First-principles data

CuNi$_{4}$Sc [F$\bar{4}$3m] was studied in r2SCAN, where its volume equals 12.2 Å³/atom. Within r2SCAN, Rb$_{2}$SeBr$_{4}$ [I4/mmm] is found to have a volume of 38.5 Å³/atom. ruthenium dioxide (RuO$_{2}$) [P4$_{2}$/mnm] (-1.5% equibiaxial strain in (110)) was studied in SevenNet-l3i5 (machine-learned potential), where its volume equals 10.6 Å³/atom. Experiment gives unstrained RuO2 (P42/mnm) a volume of 10.45 Å³/atom (diffraction). Within MACE-MPA-0 (machine-learned potential), In$_{3}$MgBa$_{2}$ [Cm] (at a pressure of 0.5 GPa) is found to have a volume of 32.6 Å³/atom. Within PET-OMat-S (machine-learned potential), Sn$_{2}$CaSb [P4/mmm] is found to have a volume of 27.7 Å³/atom. Within vdW-DF2, CaSrBr$_{2}$ [R$\bar{3}$m] is found to have a volume of 42.8 Å³/atom. Within PET-OMat-S (machine-learned potential), Cu$_{4}$ScMg [F$\bar{4}$3m] is found to have a volume of 14.6 Å³/atom. Within r2SCAN, AgCaF$_{4}$ [I4/mcm] is found to have a volume of 13.7 Å³/atom.